DFT results

formula & space group & case & theory & remark & result & measured \\
\hline
Mg2GeZnO4 & P4mm & - & AM05 & - & hole mass (harmonic mean over directions) 1.479 m_e & - \\
MoN2Nb & P3m1 & +1.5% shear deformation between [1-100] and [0001] & SevenNet-l3i5 (machine-learned potential) & - & energy relative to the unstrained cell 0.739 meV/atom; shear stress 1.469 GPa & - \\
Mn3NPt & P-4m2 & under biaxial strain of -1.2% in the (001) plane & PET-OMat-S (machine-learned potential) & doubtful & volume 12.4 Å³ per atom & unstrained Mn3NPt (Pm-3m): volume = 12.53 Å³/atom (diffraction) \\
O6SnSrTi2 & Fm-3m & - & HSE06 hybrid DFT & - & theoretical smallest direct gap 3.031 eV & - \\
ordered Sn0.875Ge0.125 & P-43m & under biaxial strain of -1.5% in the (110) plane & PET-OMAD-S (machine-learned potential) & - & energy relative to the unstrained cell 3.404 meV/atom; mean in-plane stress, positive in tension -1.079 GPa & - \\
K2RuCl3Br3 & R3m & +3% biaxial strain in the (0001) plane, other dimensions held & GGA-PBE & - & net moment 0.22 μB per atom & - \\
KMnSb & P4/nmm & - & GGA-PBEsol & - & theoretical band gap 0.61 eV & - \\
GeNi3PtSi3 & Pm & - & SevenNet-l3i5 (machine-learned potential) & - & volume 13.3 Å³ per atom & - \\
zinc-blende aluminum arsenide & F-43m & - & GFN1-xTB (tight binding) & - & transverse speed of sound in a polycrystal 2.652 km/s; elastic Debye temperature 317.0 K & Debye temperature = 417 K (cubic, 300 K) \\
L21 FeRu2Si & - & - & GGA-PBE & - & lowest optical phonon at the zone centre (negative if imaginary) 217.0 cm⁻¹ & - \\
O6Sr2TiZr & Fm-3m & - & GGA-PBEsol & - & mean electron mass 0.58 electron masses & - \\
ordered GaSe0.5S0.5 & - & two-dimensional crystal, ε = +2% along the shortest lattice translation, zero transverse strain & GGA-PBE & doubtful & electron affinity 4.06 eV & - \\
As2S2Te & I41md & cell parameters taken from Sb2S2Te & r2SCAN+D3(BJ) & - & mean distance to the nearest neighbour 2.375 Å; mean distance from the As site to its 2 nearest neighbours 2.281 Å & - \\
CdCoO2 & P-4m2 & under uniaxial strain of +1% in the [110] direction & LAK & doubtful & density of states within about 0.4 eV of the Fermi level 0.195 states/eV per atom & - \\
CsLiO6Ta2 & Fm-3m & - & GGA-PBE & - & theoretical smallest direct gap 2.148 eV & - \\
GaGe2SbTe5 & P3m1 & at a pressure of 1 GPa & DFT-LDA & - & volume 26.8 Å³ per atom & - \\
PtS4Sn & P-3m1 & - & r2SCAN+rVV10 & - & mean electron mass 0.45 electron masses & - \\
rock-salt scandium arsenide & Fm-3m & - & SevenNet-0 (machine-learned potential) & - & volume 20.7 Å³ per atom & volume = 20.39 Å³/atom (diffraction) \\
Pt2Sr & Fd-3m & cell parameters taken from BaPt2 & PET-MAD-S 1.6 (machine-learned potential) & - & shear modulus (Hill average) 50.97 GPa; Young's modulus (Hill average) 128.9 GPa; elastic constant C11 147.8 GPa; elastic constant C12 62.84 GPa; elastic constant C44 57.59 GPa; Poisson's ratio (Hill average) 0.264 & - \\
In2GaAlSb4 & Cm & - & r2SCAN meta-GGA & - & volume 32.1 Å³ per atom & - \\
In2AsSb & P-4m2 & - & DFT-LDA & without LO-TO splitting & top optical phonon 210 cm⁻¹ & - \\
GeO8SiSn2 & Cmmm & - & GGA-PBE & - & bulk modulus 204 GPa & - \\
AlTaO4 & C2/m & +0.75% biaxial strain in the (001) plane & GGA-PBE & doubtful & hole mass (harmonic mean over directions) 2.916 m_e & - \\
CeNi4Cd & F-43m & +1.5% uniaxial strain along [001], other dimensions held & PET-OMat-S (machine-learned potential) & - & lowest optical phonon at the zone centre (negative if imaginary) 103.8 cm⁻¹ & - \\